With HSE06 hybrid DFT, we obtain for a 2D sheet of SnS₂ a computed smallest direct gap of 2.689 eV.

With DFT (PBE), we obtain for HfTiBC (space group Pmc2₁) ((1,1) superlattice) a density of states within about 0.4 eV of the Fermi level of 0.303 states/eV per atom.

With r2SCAN meta-GGA, we obtain for Ta₂Mo₂CN (space group P2/m) a density of 12.34 g/cm³, a mean distance to the nearest neighbour of 2.133 Å, a lattice constant a of 4.755 Å, a lattice constant b of 3.070 Å, a lattice constant c of 5.344 Å and a β of the conventional cell of 90.13 °.

With SevenNet-0 (machine-learned potential), we obtain for B2 LiMg (space group Pm3̄m) a volume of 20.2 Å³/atom.

Calculations on K4Cl2IBr (space group P2/m) (1 + 1 superlattice) with DFT (PBEsol) yield an electron effective mass of 0.38 m_e.

With PET-OMAD-S (machine-learned potential), we obtain for Pb₂CSn (space group P4̄m2) a formation energy of 0.93 eV/atom.

Calculations on BaSrHfZrO₆ (space group R3̄m) ((2,2) superlattice) with HSE06@PBE yield a computed band gap of 5.28 eV.

Calculations on Cs₂CdPbBr₆ (space group P4/mmm) ((1,1) superlattice) with PBEsol+D3 yield a bulk modulus of 34 GPa.

Calculations on A15 Nb₃Ga with DFT (PBEsol) yield a density of states within about 0.4 eV of the Fermi level of 1.271 states/eV per atom.

With HSE06 hybrid DFT, we obtain for a 2D sheet of Bi₂Te₃ (parallel-stacked bilayer, Te on top of Bi) an ionization potential of 5.30 eV.

Calculations on HfMoCN (space group P3m1) ((1,1) superlattice) with DFT (PBE) yield a density of 10.80 g/cm³, a mean distance to the nearest neighbour of 2.229 Å, a lattice constant a of 3.065 Å, a lattice constant c of 5.674 Å, a mean distance from N to its 6 nearest neighbours of 2.274 Å and a mean distance from C to its 6 nearest neighbours of 2.264 Å.

Calculations on Hf2N (space group P42/mnm) with r2SCAN meta-GGA yield a density of states within about 0.4 eV of the Fermi level of 0.382 states/eV per atom.

With SevenNet-l3i5 (machine-learned potential), we obtain for CsSnClBr₂ (space group Pmmm) a highest zone-centre vibration of the computed cell of 117.3 cm⁻¹.

With PBE+D3(BJ), we obtain for a sheet of Bi2S3 (two layers, parallel, S over S) an electron affinity of 5.27 eV.

Calculations on Zn₂TeSe (space group P3m1) with PBE+D3 yield a volume of 25.9 Å³/atom.

When Mo (Im-3m) is measured, the volume is 15.57 Å³/atom (diffraction). Calculations on body-centered cubic Mo with DFT-LDA yield a volume of 15.0 Å³/atom.